DFT results

We ran GFN1-xTB (tight binding) on N8Si5Ti (I-4) (remark: doubtful) and found that its hole mass (harmonic mean over directions) is 2.778 m_e.

We ran DFT-HSE06 on SnPtS2Se2 (P2/m) and found that its calculated smallest direct gap is 1.153 eV.

We ran DFT-PBEsol on ordered Hf0.25Ti0.75O2 (Cmmm) and found that its hole mass (harmonic mean over directions) is 2.510 m_e.

When GeSnO4 (Cmmm) (+3% uniaxial strain along [010], other dimensions held) is calculated with SevenNet-l3i5 (machine-learned potential), the energy relative to the unstrained cell is 11.18 meV/atom and the uniaxial stress, positive in tension is 10.11 GPa.

We ran DFT-PBE on H3ISr2 (P-3m1) (uniaxial strain ε = -1% along [1-100]) and found that its static dielectric constant is 12.4.

When IrRu3 (P-6m2) is calculated with DFT-PBEsol, the formation energy is -0.03 eV/atom.

We ran DFT-PBEsol on Mn6O (P-31m) (uniaxially strained by +1.5% along [0001], zero transverse strain) and found that its mean distance to the nearest neighbour is 1.928 Å, its shortest distance from O to its first shell of neighbours is 1.928 Å and its longest distance from O to its first shell of neighbours is 1.928 Å.

When a sheet of SnPtS4 (+1% uniaxial strain along a shortest lattice vector) is calculated with DFT (LDA), the hole mass (harmonic mean over directions) is 0.466 m_e.

We ran PBE+D3(BJ) on GaSbSe2Te (Cm) (uniaxial strain ε = +1.2% along [001]) and found that its volume is 25.5 Å³/atom.

When ordered WS1.5Te0.5 (P3m1) is calculated with DFT-r2SCAN, the calculated band gap is 0.53 eV.

When Cd2SeTe (R3m) (-1% biaxial strain in the (0001) plane) is calculated with bond-order (force field) (remark: without LO-TO splitting), the highest zone-center phonon is 217 cm-1.

We ran rSCAN on CsGaOSe (Pmm2) and found that its density of states within about 0.2 eV of the Fermi level is 0.147 states/eV per atom.

We ran PET-OMAD-S (machine-learned potential) on N4Sc3Zr (Pm-3m) and found that its formation energy is -2.11 eV/atom.

We ran DFT-r2SCAN on ordered Hf0.5Zr0.5N (Pmmn) and found that its lattice constant a is 3.160 Å, its lattice constant b is 5.449 Å, its lattice constant c is 5.479 Å, its density is 10.48 g/cm³, its mean distance to the nearest neighbour is 2.261 Å and its shortest distance from Hf to its first shell of neighbours is 2.247 Å.

When Mg5ZnO6 (C2/m) (+1.5% biaxial strain in the (010) plane) is calculated with revPBE+D3(BJ), the electron effective mass is 0.32 m_e.

When K2PdO2 (Immm) is calculated with HSE06@PBE, the calculated smallest direct gap is 3.328 eV.

We ran GFN1-xTB (tight binding) on B6N5P (Cm) (under biaxial strain of +2% in the (010) plane) (remark: doubtful) and found that its hole mass (harmonic mean over directions) is 0.581 m_e.

When Hg4PbSeTe4 (R3m) is calculated with DFT-PBEsol, the formation energy is -0.12 eV/atom.

We ran DFT-r2SCAN on N8Si3Zr3 (P-6) (with the lattice vectors of Ge3Si3N8) and found that its calculated band gap is 1.45 eV.

When CO2 (C2/c) is calculated with optB88-vdW, the calculated smallest direct gap is 6.843 eV.

When PbSTe3 (Cm) is calculated with rev-vdW-DF2, the density is 6.521 g/cm³, the mean distance to the nearest neighbour is 2.859 Å, the lattice constant a is 12.21 Å, the lattice constant b is 4.180 Å, the lattice constant c is 13.10 Å and the β of the conventional cell is 108.5 °.

When β-Ge3N4 (P63/m) (uniaxial strain ε = -0.8% along [0001]) is calculated with DFT-PBE, the lowest optical phonon at the zone centre (negative if imaginary) is 105.4 cm⁻¹ and the mean electronic relative permittivity is 5.226.

When hcp Li (P63/mmc) (+2.4% biaxial strain in the (11-20) plane) is calculated with DFT-PBEsol, the calculated band gap is 0.00 eV. Experiment gives unstrained Li (bcc, Im-3m) a band gap of 0 eV (a metal, no gap).

When B12Th (Fm-3m) (under an applied pressure of 10 GPa) is calculated with SevenNet-l3i5 (machine-learned potential) (remark: without LO-TO splitting), the highest zone-center phonon is 982 cm-1.

We ran PBE+D4 on AgI (Fm-3m) and found that its volume is 27.8 Å³/atom. Measurements on AgI (P6mm) find a volume of 34.45 Å³/atom (diffraction).

We ran PET-MAD-S 1.6 (machine-learned potential) on GaAlN2 (Pm) (+2.4% biaxial strain in the (010) plane, other dimensions held) and found that its energy relative to the unstrained cell is 17.61 meV/atom and its mean in-plane stress, positive in tension is 10.35 GPa.

When Au is calculated with DFT-PBE, the elastic constant C44 is 26.06 GPa, the Poisson's ratio (Hill average) is 0.438, the longitudinal speed of sound in a polycrystal is 3.002 km/s, the transverse speed of sound in a polycrystal is 1.001 km/s and the elastic Debye temperature is 129.4 K. Experiment gives it a C44 of 45.4 GPa (single crystal, 0 K), a Poisson's ratio of 0.42 (hard drawn), a longitudinal speed of sound of 3240 m/s, or 3.24 km/s (293 K, hard drawn), a transverse speed of sound of 1200 m/s (293 K, hard drawn) and a Debye temperature of 165 K (low-temperature value).

We ran MACE-MPA-0 (machine-learned potential) on δ-Al3Pd2 (P-3m1) and found that its formation energy is -0.75 eV/atom.

We ran DFT (LDA) on NbTaTe5 (Pm) (remark: doubtful: it includes the strain energy of another functional's geometry) and found that its formation energy is 0.04 eV/atom.

We ran DFT-r2SCAN on In2Al8P5Sb5 (Cm) (+1.5% uniaxial strain along [010]) and found that its volume is 25.8 Å³/atom.

When ReNb (Pm-3m) (at 4 GPa) is calculated with PET-OMat-S (machine-learned potential), the longitudinal speed of sound in a polycrystal is 5.644 km/s, the transverse speed of sound in a polycrystal is 3.043 km/s and the elastic Debye temperature is 398.7 K.

We ran DFT-r2SCAN on Rh5B4 (P63/mmc) (at 20 GPa) and found that its density of states within about 0.4 eV of the Fermi level is 0.289 states/eV per atom.